DFT results

| Formula | Space group | Case | Method | Remark | Result | measured |
|---|---|---|---|---|---|---|
| Al6TaW | #123 | - | PET-OMat-S (machine-learned potential) | - | ΔHf -0.05 eV per atom | - |
| BiGeSbTe4 | - | 2D sheet, -1% uniaxial strain in its plane, at right angles to a shortest lattice vector | HSE06 | doubtful | ionization potential 5.43 eV | - |
| HfO4Ti | #47 | +1.5% uniaxial strain along [010], other dimensions held | rSCAN | doubtful | average electron effective mass 1.06 mₑ | - |
| WCrSi4 | Cmmm | - | WC | - | DOS within ~0.2 eV of EF 0.108 states/eV per atom | - |
| zinc-blende GaAs | F-43m | +1.5% shear strain between [110] and [001] | GFN1-xTB (tight binding) | without LO-TO splitting | highest Γ-point phonon frequency 215 cm⁻¹ | unstrained GaAs (F-43m): highest zone-centre phonon = 269.1 cm⁻¹ (polycrystal, 295 K, micro-Raman) |
| O3SnSr | #221 | on the lattice of SrTiO3 | HSE06 | - | theoretical energy gap 4.58 eV | unstrained O3SnSr (perovskite, Pnma): optical gap = 4.06 eV |
| GeMgN2 | #160 | -1% biaxial strain in the (0001) plane | PET-OMAD-S (machine-learned potential) | - | lowest q = 0 optical phonon frequency ν_opt (minus sign if imaginary) 105.2 cm⁻¹ | - |
| Au2In | P63/mmc | at 5 GPa | r2SCAN | - | DOS within ~0.2 eV of EF 0.228 states/eV per atom | - |
| chalcopyrite AgAlS2 | I-42d | on the lattice of AgGaS2 | PBE | - | theoretical energy gap 1.92 eV | unstrained AgAlS2 (chalcopyrite, I-42d): band gap = 3.13 eV |
| ReAl6 | Cmcm | +1.6% uniaxial strain along [100] | PBEsol | - | theoretical energy gap 0.00 eV | unstrained ReAl6 (Cmcm): band gap = 0 eV (a metal, no gap) |
| MnTe2 | #205 | - | LDA | - | DOS within ~0.4 eV of EF 0.943 states/eV per atom; spin polarisation in the vicinity of the Fermi level -79.67 %; maximum spin magnetic moment on a single atom 1.119 μ_B | ordered moment = 4.28 μB (for Mn, at 4 K) |
| PtSi2Zr | #51 | - | PBE | - | volume 16.7 A^3/atom | - |